SrCaZn2O2Te2 (P3m1) by DFT (r2SCAN) → calculated band gap E_g 2.32 eV
PdP2 (C2/c) by r2SCAN+rVV10 → modulus of rigidity (G) 66 GPa, Young's modulus 169 GPa
In4Ge4O13F (F-43m) by DFT (r2SCAN) → density ρ 6.81 g/cm³, decomposition energy (negative if stable) 112 meV atom⁻¹, cohesive energy 4.60 eV/atom, total density of states (TDOS) at E_F 0.08 per eV per atom
InZr3Se4 (Pm-3m) by DFT (PBEsol) → V/N 21.1 Å³/atom
CsCdBr2Cl (P4/mmm), temperature: 600, bands: hse06, doping: 21 by Boltzmann transport at a constant relaxation time (r2SCAN's bands fitted to HSE06's, with spin-orbit coupling) → p-type power factor maximised over carrier concentration at 600 K for a 10 fs scattering time 34.0 μW/(cm K²), doping-optimized p-type power factor along the most favorable axis at 600 K for a 10 fs scattering time 46.3 μW/(cm K²), p-type power factor anisotropy at 600 K (best-axis peak over worst-axis value at the same doping) 4.1
pyrochlore Bi2Ru2O7 by SCAN → net magnetic moment μ 0.00 Bohr magnetons per atom
(311) InTe-II surface by DFT (r2SCAN) → E_surf 0.28 J/m2
MgMoTeO6 (P2_12_12) by r2SCAN+rVV10 → V/N 12.9 Å³/atom; vs measured: volume 13.12 Å³/atom (296 K, diffraction)
Cs2Ni2W3O12 (C2/m) by r2SCAN+U → E_f -1.97 eV/atom
GaPON2 (Cc) by hybrid DFT (HSE06) → E_f -1.07 eV/atom
LiHg2InTe4 (I-4), temperature: 300 by Boltzmann equation in PET-MAD, on a structure that the potential relaxed and DFT didn't → isotropic average of the lattice thermal conductivity κ_l at 300 K from MLP-based BTE calculations 1.01 W m-1 K-1, highest principal lattice thermal conductivity at 300 K from the Peierls–Boltzmann equation with a machine-learned force field 1.04 W m-1 K-1, lattice thermal conductivity along the least conductive direction at 300 K (BTE, machine-learned potential) 0.95 W m-1 K-1, lattice thermal conductivity anisotropy ratio κ_max/κ_min at 300 K (BTE, machine-learned potential) 1.10, mean lattice contribution to the thermal conductivity at 300 K with all elements monoisotopic (Boltzmann equation, machine-learnt potential) 1.02 W m-1 K-1, phonon ⟨Γ/ω⟩ at 300 K (MLIP, BTE) 5.12 %
(111) YMgAu2 surface (Fm-3m) by DFT (r2SCAN) → E_surf 1.10 J/m2
HfCo5 (F-43m) by DFT (r2SCAN) → E_f -0.13 eV/atom
DyFeB4 (Cmmm) by DFT (r2SCAN) → modulus of rigidity (G) 192 GPa, Young's modulus 439 GPa
CaSe (P63/mmc) by hybrid DFT (HSE06) → calculated minimum vertical gap between the valence and conduction bands 3.52 eV; vs measured: CaSe (Fm-3m): smallest direct gap 4.9 eV (at an unstated temperature)
(001) SiAsS surface (P-1) by r2SCAN+rVV10 → VBM depth below vacuum 5.51 eV
Sc3AlO6 (R-3) by an optimally tuned hybrid → calculated band gap E_g 7.25 eV
hexagonal La2O3 (P-3m1), carriers: electrons by PBEsol, with HSE06's band energies → mobility of electrons along the most favourable axis, calculated with full matrix elements 15 cm²/(V s), electron mobility perpendicular to the c axis in a tetragonal, trigonal or hexagonal crystal 13 cm²/(V s), μ_e ∥ c in a uniaxial crystal 15 cm²/(V s), product of the electron mobility and the 3/2 power of the relative DOS effective mass 37 cm²/(V s), electron transport lifetime τ_tr 10 fs, magnitude of the Seebeck coefficient at an electron concentration of 10¹⁸ cm⁻³ in that model 530 uV/K
Ba3BiN6 (Pm-3) by DFT (r2SCAN) → bulk elastic modulus 24 GPa
Rh3Ga7 (Im-3m) by DFT (r2SCAN) → modulus of rigidity (G) 25 GPa, Young's modulus 71 GPa
CsGe (P-43n) by DFT (r2SCAN) → E_f -0.32 eV/atom
TlInGa2P4 (I-4) by hybrid DFT (HSE06) → V/N 23.2 Å³/atom
FeTi3Nb2O12 (Pmna) by r2SCAN+U → net magnetic moment μ 0.00 Bohr magnetons per atom
Ge3Te2Cl6 (P-3) by DFT (PBEsol) → V/N 33.3 Å³/atom